Simulation summary

SnSi3O8 (P3); LDA; average volume per atom: 17.2 A^3/atom
1T-hafnium(IV) sulfide, -3% equibiaxial strain in (0001); r2SCAN; orientationally averaged effective hole mass (harmonic average): 0.343 m0
ordered Mg₀.₅Zn₀.₅O (P3m1, trigonal); PBE; orientationally averaged effective hole mass (harmonic average): 0.846 m0
WTa₃O₈ (Pmmm, orthorhombic), [100] axis strained uniaxially by +1.6%; PBE; maximum first-shell bond length around tantalum: 2.082 angstrom; ⟨ε_⊥⟩: -0.464 %
HfZr4O10 (I4/m); PBE; cell parameter a: 8.083 angstrom; length of lattice vector c: 5.112 angstrom; ρ: 6.994 g/cm³; mean nearest-neighbour distance: 2.210 angstrom; minimum distance from O to its nearest neighbors: 2.208 angstrom; maximum first-shell bond length around oxygen: 2.217 angstrom
barium silicide (P6/mmm, hexagonal); r2SCAN; ρ: 4.286 g/cm³; mean nearest-neighbour distance: 2.747 angstrom; cell parameter a: 4.113 angstrom; length of lattice vector c: 5.116 angstrom; Si-site bond length averaged over the 3 nearest neighbours: 2.375 angstrom; vs observed: a = 4.39, c = 4.83 Å (diffraction); BaSi2 (orthorhombic BaSi2 type, Pnma): density = 3.68 g/cm³
caesium silver antimony chloride double perovskite, +3% equibiaxial strain in (001); PBEsol; average volume per atom: 30.6 A^3/atom; vs observed: unstrained Cs2AgSbCl6 (Fm-3m): volume = 30.32 Å³/atom (213 K, diffraction)
CSi₂O₆ (C222, orthorhombic); PBE; calculated band gap: 6.75 eV
HfZr₂S₅Se (P3m1, trigonal), [11̄00], [112̄0] shear strain component = +6.75%; PBE+D3(BJ) (remark: doubtful: the gap is so narrow that the bands may be crossed or inverted); calculated lowest direct bandgap: 0.550 eV
GdGaAl₂O₆ (Cm, monoclinic); PBEsol; magnetization M: 0.70 Bohr magnetons per atom
lead(II) titanate (Pm3̄m, cubic), pressurized to 8 GPa; PBEsol+U (remark: without LO-TO splitting); highest optical phonon frequency at Γ: 601 cm-1; vs observed: PbTiO3 (tetragonal perovskite, P4mm) at ambient pressure: highest zone-centre phonon = 626.8 cm⁻¹ (ceramic, 300 K, unpolarised Raman)
BaLaBi₂Sb₂ (Cm, monoclinic); PET-OMAD-S (machine-learned potential); enthalpy of formation: -0.62 eV atom⁻¹
bismuth iron oxide (Pm3̄m, cubic); PBE; DOS near E_F (about ±0.2 eV): 0.528 states/eV per atom; spin polarization P close to the Fermi level: -59.58 %; maximum local spin moment: 2.626 Bohr magnetons; vs observed: BiFeO3 (R3c): ordered moment = 3.9 μB (for Fe, give or take 0.2, including the spin that spreads onto neighbouring oxygen, at 5 K, by inelastic neutron scattering, on a single crystal)
cassiterite (tin(IV) oxide), +0.75% equibiaxial strain in (110); HSE06; calculated lowest direct bandgap: 2.275 eV; vs observed: unstrained SnO2 (P42/mnm): band gap = 3.5 eV (approximate)
Mo₂WSe₉ (P3̄m1, trigonal); revPBE; DOS near E_F (about ±0.4 eV): 0.789 states/eV per atom
SiGe (Cc), -3% biaxial strain in the (010) plane; Tersoff (force field); average volume per atom: 20.3 A^3/atom
AlPS2Te2 (C2), +3% biaxial strain in the (001) plane; PBE+D3(BJ); cell parameter a: 8.624 angstrom; length of lattice vector c: 5.987 angstrom; ρ: 3.603 g/cm³; mean nearest-neighbour distance: 2.247 angstrom; minimum distance from Te to its nearest neighbors: 2.469 angstrom; maximum first-shell bond length around tellurium: 2.611 angstrom
Li2LaGa (Fm-3m); MACE-MPA-0 (machine-learned potential); average volume per atom: 20.3 A^3/atom
Sn3Si4C3Ge4 (R3m), at 2 GPa; r²SCAN+rVV10; average volume per atom: 17.7 A^3/atom
Mg₃CdZn₄O₈ (Pm, monoclinic), +2.4% equibiaxial strain in (001); vdW-DF2; calculated band gap: 1.56 eV
ordered W₀.₂₅Mo₀.₇₅O₃, freestanding sheet, +1% in-plane uniaxial strain perpendicular to the shortest lattice vector; PBEsol (remark: doubtful); E_vac − E_CBM: 8.00 eV
CoGa₃ (P4₂/mnm, tetragonal), [001] axis strained uniaxially by -1%; PBEsol; ⟨ε_⊥⟩: 0.267 %
PbCdSeTe (R3m); LDA; lowest zone-center optical phonon frequency (negative if imaginary): 60.12 cm-1
CdCuSSe (R3m, rhombohedral); AM05 (remark: doubtful: it includes the strain energy of another functional's geometry); enthalpy of formation: -0.19 eV atom⁻¹
InYN₂ (R3m, rhombohedral); PET-MAD-S 1.6+D3(BJ) (machine-learned potential); compression modulus: 121 GPa
ScGaAl₂N₄ (P3m1, trigonal); PW91; orientationally averaged effective hole mass (harmonic average): 0.865 m0
PdIrGe (P6₃/mmc, hexagonal); PBEsol; average volume per atom: 14.3 A^3/atom
AlBNAs (P6̄m2, hexagonal), with the lattice vectors of AlBNP; PBE+D3(BJ); compression modulus: 113 GPa
zinc-blende ZnS, [111] axis strained uniaxially by +2%; PBEsol; strain energy: 2.714 meV per atom; uniaxial stress (tension positive): 2.416 GPa
FeNiB2 (Pmc21), +0.75% shear strain between [001] and [010]; PBEsol; strain energy: 0.209 meV per atom; shear component of the stress tensor: 1.173 GPa
ScLuO3 (R-3c); PBE; average volume per atom: 13.2 A^3/atom
MgZn3O4 (R3m), +2% uniaxial strain along [1-100]; PET-OMat-S (machine-learned potential); average volume per atom: 12.4 A^3/atom